Computed values

Calculations on the neutral Li interstitial in scandium indium chromium sulfide ScIn2CrS6 [R3] (40-atom supercell) with HSE06 yield a theoretical max. energy gap near E_F of 2.010 eV, a theoretical occupied-unoccupied gap of 0.000 eV, a net μ_spin per cell of 13 μ_B and a highest spin moment of any atom of 3.212 μ_B.
Measurements on undoped Tl2Au4S3 (phase not stated) find a band gap of 1.63 eV (direct). With r2SCAN+rVV10, we obtain for a substitutional Cd impurity at the Au site (site 2 of 2) in thallium gold sulfide Tl2Au4S3 [Pmmn] (site fraction 1/16) a theoretical max. energy gap near E_F of 1.155 eV and a theoretical occupied-unoccupied gap of 0.000 eV.
With r2SCAN+rVV10, we obtain for a substitutional Be impurity at the Te site in InSiTe3 [P-31m] (site fraction 1/18) a theoretical max. energy gap near E_F of 0.250 eV and a theoretical occupied-unoccupied gap of 0.250 eV.
In the lab, AgCd2GaSe4 (Pmn21) shows a band gap of 1.7 eV (293 K, optical absorption edge). Calculations on AgCd2GaSe4 [Pm] with HISS yield a theoretical max. energy gap near E_F of 0.303 eV and a theoretical occupied-unoccupied gap of 0.303 eV.
Calculations on Bi5SbS4Te5 [Cm] with r2SCAN+D3(BJ) yield a theoretical max. energy gap near E_F of 0.940 eV and a theoretical occupied-unoccupied gap of 0.940 eV.
Calculations on a substitutional P impurity at the S site (3-fold site) in AgPbAsS3 [P21/c] (site fraction 1/12) with HSE06 yield a theoretical max. energy gap near E_F of 1.287 eV and a theoretical occupied-unoccupied gap of 0.000 eV.
Experiment gives undoped Mg2SiO4 (Pnma) an optical gap of 8.4 eV (optical absorption and reflectivity). Calculations on Au substituting for Si in Mg2SiO4 [Fd-3m] (1 in 8) with HSE06 yield a theoretical max. energy gap near E_F of 3.674 eV, a theoretical occupied-unoccupied gap of 2.284 eV, a net μ_spin per cell of 3 μ_B and a highest spin moment of any atom of 1.030 μ_B.
With r²SCAN, we obtain for the sodium aluminum selenide NaAlSe2 [C2/c] a theoretical max. energy gap near E_F of 3.312 eV and a theoretical occupied-unoccupied gap of 3.312 eV.
With rVV10, we obtain for a substitutional La impurity at the Hf site in HfZr2S4Se2 [P3m1] (site fraction 1/4) (remark: doubtful) a theoretical max. energy gap near E_F of 0.283 eV.
Calculations on Ga5AlAs4Sb2 [P3m1] with HISS+SOC yield a theoretical max. energy gap near E_F of 0.366 eV and a theoretical occupied-unoccupied gap of 0.366 eV.
With DD-r2SCANH, we obtain for a substitutional Se impurity at the Br site (site 1 of 2) in thallium rhenium bromide Tl2ReBr6 [C2/m] (site fraction 1/24) (remark: not the ground state; doubtful) a theoretical max. energy gap near E_F of 1.602 eV.
Calculations on a neutral P-on-Sb antisite defect (next to 2 Al and 2 In) in In3AlP2Sb2 [Amm2] (32-atom supercell) with r2SCANh yield a theoretical max. energy gap near E_F of 0.820 eV and a theoretical occupied-unoccupied gap of 0.820 eV.
With HSEsol, we obtain for a substitutional In impurity at the Sn site in TlHSnF6 [P1] (site fraction 1/4) a theoretical max. energy gap near E_F of 3.162 eV, a theoretical occupied-unoccupied gap of 1.449 eV, a net μ_spin per cell of 1 μ_B and a highest spin moment of any atom of 0.299 μ_B.
With r²SCAN, we obtain for a neutral missing Na atom (site 2 of 3) in Na3WO3F3 [R3] (30-atom supercell) a theoretical max. energy gap near E_F of 4.662 eV and a theoretical occupied-unoccupied gap of 0.000 eV.
Calculations on K2ZnGe2O6 [C2221] with HSE06 yield a theoretical max. energy gap near E_F of 4.764 eV and a theoretical occupied-unoccupied gap of 4.764 eV.
Calculations on a substitutional Rh impurity at the Si site in Bi2Si3O9 [P63/m] (site fraction 1/6) with HSE06 yield a theoretical max. energy gap near E_F of 2.397 eV, a theoretical occupied-unoccupied gap of 2.397 eV, a net μ_spin per cell of 1 μ_B and a highest spin moment of any atom of 0.513 μ_B.
With GGA-PBEsol, we obtain for Re substituting for Al (site 3 of 3) in Al4CO4 [Cmc21] (1 in 16) (remark: doubtful) a theoretical max. energy gap near E_F of 1.463 eV.
With HSE06, we obtain for Ru substituting for Fe in BaFe2B2O7 [R32] (1 in 6) (remark: not the ground state; doubtful) a theoretical max. energy gap near E_F of 2.217 eV, a theoretical occupied-unoccupied gap of 2.217 eV, a net μ_spin per cell of 24 μ_B and a highest spin moment of any atom of 4.186 μ_B.
In the lab, undoped MgTa2O6 (P42/mnm) shows a band gap of 4.28 eV (absorption edge in optical transmission). With HSE06, we obtain for a substitutional Ge impurity at the Ta site in trirutile MgTa2O6 (site fraction 1/8) a theoretical max. energy gap near E_F of 4.329 eV and a theoretical occupied-unoccupied gap of 0.000 eV.
Calculations on the gallium aluminum arsenide Ga2AlAs3 [R3] with HSE06 yield a theoretical max. energy gap near E_F of 1.474 eV and a theoretical occupied-unoccupied gap of 1.474 eV.
With r²SCAN, we obtain for a neutral missing O atom (site 1 of 2) in actinium zinc manganese oxide Ac2ZnMnO6 [C2/m] (30-atom supercell) a theoretical max. energy gap near E_F of 0.749 eV and a theoretical occupied-unoccupied gap of 0.065 eV.
Calculations on a substitutional Pb impurity at the Ga site (site 4 of 4) in In2Ga4P5Sb [Cm] (site fraction 1/12) with r2SCAN+rVV10 yield a theoretical max. energy gap near E_F of 0.321 eV and a theoretical occupied-unoccupied gap of 0.000 eV.
With r²SCAN, we obtain for a neutral Na-on-Li antisite defect in NaLiSiH6 [P312] (72-atom supercell) a theoretical max. energy gap near E_F of 2.759 eV and a theoretical occupied-unoccupied gap of 2.759 eV.
With HSE06, we obtain for a neutral Pb-on-Sn antisite defect (site 1 of 3) in Pb4Sn3S5Se2 [Cm] (42-atom supercell) (remark: doubtful: the cells may differ in a second way, such as a distortion that only some of them made, so their differences needn't come from the stated change) a theoretical max. energy gap near E_F of 0.382 eV and a theoretical occupied-unoccupied gap of 0.382 eV.